DFT results

According to r²SCAN, EuBaF₄ in R3̄m, rhombohedral has a volume of 18.0 Å³ per atom.

According to r²SCAN+rVV10, scheelite-type calcium molybdate in I4₁/a, tetragonal has a volume of 12.8 Å³ per atom. Experimentally, it has a volume of 12.99 Å³/atom (298 K, diffraction).

At the HSE06 level, ordered Ga₀.₈Al₀.₂As in Cmc2₁, orthorhombic shows a computed least direct gap of 1.75 eV. When Ga0.8Al0.2As (alloy, F-43m) is measured, the band gap is 1.7 eV (film, host layers of quantum well solar cell).

At the DFT code (PBE, 216 sites) level, VV⁰ in 3C-SiC with side Ge and back Ge at (0, +2, −2)% strain shows a zero-field splitting D of 881.3 MHz, a contact coupling a of ¹³C at C1 of 80.5 MHz and a dipolar coupling b of ¹³C at C1 of 21.3 MHz.

At the VASP (PBEsol with hybrid band edges) level, Si grown at 1200 °C and doped with B to 10^19.95 cm⁻³ shows a log10 of the holes per cm³ of 19.95, a log10 of the compensating charge per cm³ of 13.73 and a supersaturation of -0.00111 eV.

According to r²SCAN, Al₂KSbO₆ in C2/m, monoclinic has a density of 3.60 g/cm³ and a cohesive energy of 5.25 eV/atom.

At the VASP (PBE, initial state) level, the H₂N–Si(NH)–O–Si–H surface dimer under +1.5% strain shows a O 1s shift of -0.20 eV, a N 1s shift of -0.04 eV, a Si 2p shift of the left atom of 0.52 eV and a Si 2p shift of the right atom of 0.49 eV.

At the r²SCANh level, Sr₃H₁₀B₂F₂ in C2/m, monoclinic shows an energy of formation of -1.15 eV per atom.